Computed values

compound & symmetry & theory & mean atomic volume [Å³ per atom] & measured \\
\hline
CuAuSe2S2 & P21/m & r²SCAN & 21.3 & - \\
Y5MgAu4 & P4/mmm & r²SCAN & 24.0 & - \\
Sr10InRu4O20 & I4/m & r²SCAN & 14.1 & - \\
SrAgZn & P-6m2 & r²SCAN & 25.9 & - \\
Ta7P4 & C2/m & r²SCAN & 15.5 & - \\
Ca3LaAu4 & Im-3m & r²SCAN & 24.3 & - \\
RaWN3 & C2/m & r²SCAN & 17.6 & - \\
NdAg2In & Fm-3m & r²SCAN & 22.2 & volume 21.84 Å³/atom (diffraction) \\
LaNi3CuAl & P-6m2 & r²SCAN & 15.0 & - \\
CaSc2VO6 & P1 & r2SCAN+U & 11.8 & - \\
AgSnH2F8 & P-1 & r2SCAN+rVV10 & 11.9 & - \\
Sr2Ca2Au & C2/m & r²SCAN & 41.4 & - \\
MgNi6Ge6 & P6/mmm & r²SCAN & 13.2 & - \\
quaternary Heusler MnCoRhSn & - & r²SCAN & 14.4 & - \\
CaPt2In7 & I4/mmm & r²SCAN & 23.2 & - \\
GdYAs2 & R-3m & r2SCAN+rVV10 & 24.8 & - \\